First-principles data

compound	space group	system	method	result	experiment
monoclinic CoFe	P2/c	-	PBEsol	cell volume per atom 11.0 Å3/atom	CoFe (Pm-3m): volume = 11.66 Å³/atom (diffraction)
hexagonal MgZn₂O₃	P6₃mc	Ni-on-Zn substitution (Ni_Zn) (site 1 of 2), 1 in 12	PBEsol	total magnetic moment per cell 2.04 μB; maximum site-projected spin moment 1.528 μB	-